Simulation summary

When PaNi3 (No. 166) is calculated with r2SCAN meta-GGA, the rigidity modulus is 66 GPa and the Young's modulus of elasticity is 178 GPa.
When InAl2N3 (No. 36) is calculated with DD-RSH-CAM with spin-orbit coupling, the calculated excess of the smallest direct bandgap over the fundamental bandgap at the DD-RSH-CAM level is 0.00 eV.
We ran the RPA on parting layers (on PBEsol's orbitals, with r2SCAN+D4's spacing and relaxation) on FeOCl-type TiNBr and found that its E_exf (RPA) is 13.5 meV/Å².
When the (11-1) surface of Pb16MnZr15O48 (P1) is calculated with r2SCAN meta-GGA, the surface energy per unit area is 1.17 J/m^2.
We ran r2SCAN+U on ordered MnGe0.0625Si0.9375O3 (No. 1) and found that its net magnetic moment μ is 0.00 μB/atom.
We ran DFT (PBEsol) on ordered Hf0.5Zr0.5C (No. 123) and found that its volume is 12.5 Å³/atom.
When Ba2LuNbO6 (No. 225) is calculated with r2SCAN meta-GGA, the E_f is -3.41 eV per atom.
We ran r2SCAN meta-GGA on a (101)-oriented CaY2S2F4 surface (No. 139) and found that its surface energy per unit area is 0.75 J/m^2.
We ran r2SCAN meta-GGA on CsCl-type LuZn and found that its volume is 20.9 Å³/atom. In experiments on it, the volume is 21.27 Å³/atom (diffraction).
When the (013) surface of W3MnB4 (Pmm2) is calculated with r2SCAN meta-GGA, the surface energy per unit area is 2.81 J/m^2.
When RbInTe (Cmcm) is calculated with HSE06 hybrid DFT, the calculated E_g (direct) is 0.25 eV.
We ran r2SCAN+rVV10 on a (10-1)-oriented Bi4Sb3Te surface (No. 6) and found that its surface energy per unit area is 0.37 J/m^2.
We ran r2SCAN+rVV10 on Rb2SnO2 (No. 2) and found that its E_f is -1.56 eV per atom.
When the (20-1) surface of DyCuGa (C2/m) is calculated with the study of adsorption in HSE06 (starting from r2SCAN's structures), the HSE06 adsorption energy of S is -2.36 eV.
We ran the study of doping limits (r2SCAN+rVV10, against HSE06's band edges) on ordered MgSe0.75S0.25 (No. 160) and found that its E_CBM − E_pin for n-type doping is -0.66 eV and its p-type Fermi-level pinning energy above the valence-band maximum is 0.36 eV.
When rhombohedral Bi2Te3 is calculated with r2SCAN+D4, the area-normalized exfoliation energy is 15.6 meV/Å².
We ran RPBE on a (0001)-oriented Pd6S surface (No. 163) and found that its surface energy per unit area is 0.81 J/m^2.
We ran r2SCAN, against HSE06's band edges on a Sn substitutional on As in ZnAlAsSe (No. 160) and found that its acceptor level position above E_v is 1.08 eV and its energy separation between the deepest defect level and the nearest band edge is 1.08 eV.
When Ni3Ge2 (No. 166) is calculated with r2SCAN meta-GGA, the E_f is -0.26 eV per atom.
When Cu3CdNi4V16O48 (No. 5) is calculated with HSE06 hybrid DFT, the E_f is -2.14 eV per atom.
When Ir32O (No. 215) (non-spin-polarized) is calculated with r2SCAN meta-GGA, the E_f is 0.06 eV per atom.
We ran band alignment in G0W0 (on r2SCAN's bands) on a (110)-oriented ordered Mg0.25Cd0.5Zn0.25Te surface (No. 82) and found that its G0W0 ionization potential of the most stable surface is 6.55 eV and its E_vac − E_CBM (G_0W_0) is 4.04 eV.
We ran r2SCAN meta-GGA on a (100)-oriented Rb3Nb(O2)4 surface (No. 121) (remark: may be polar) and found that its surface energy per unit area is 0.51 J/m^2.
We ran DD-r2SCANH with spin-orbit coupling on spinel MgSc2Se4 and found that its calculated electronic band gap is 2.26 eV. When MgSc2Se4 (Fd-3m) is measured, the optical gap is 2.3 eV (a weak edge, below a stronger one near 2.8 eV, at 295 K, from a Tauc plot of absorption, on a powder).
We ran r2SCAN meta-GGA on Ta3Ge2 (No. 127) and found that its net magnetic moment μ is 0.00 μB/atom.
We ran PBE0 on monoclinic ZrO2 (P21/c) and found that its volume is 11.7 Å³/atom. In experiments on ZrO2 (P21/c), the volume is 11.74 Å³/atom (diffraction).
When Sr3PtSb2 (No. 62) is calculated with r2SCAN+rVV10, the volume is 31.4 Å³/atom.
We ran HSE06 hybrid DFT on ordered Bi2Te2.5S0.5 (No. 166) and found that its calculated E_g (direct) is 0.72 eV and its calculated energy gap including spin-orbit interaction is 0.18 eV.
When LaAuBi2 (No. 129) is calculated with r2SCAN+rVV10, the rigidity modulus is 25 GPa and the Young's modulus of elasticity is 67 GPa.
When the (0001) surface of TlScTe2 (R-3m) is calculated with r2SCAN meta-GGA (remark: may be polar), the surface energy per unit area is 0.56 J/m^2.
We ran r2SCAN+rVV10 on Pd7Se4 (No. 18) and found that its volume is 17.3 Å³/atom.
We ran r2SCAN meta-GGA on the (11-23) surface of Ca2Al3Si (R-3m) and found that its surface energy per unit area is 0.99 J/m^2.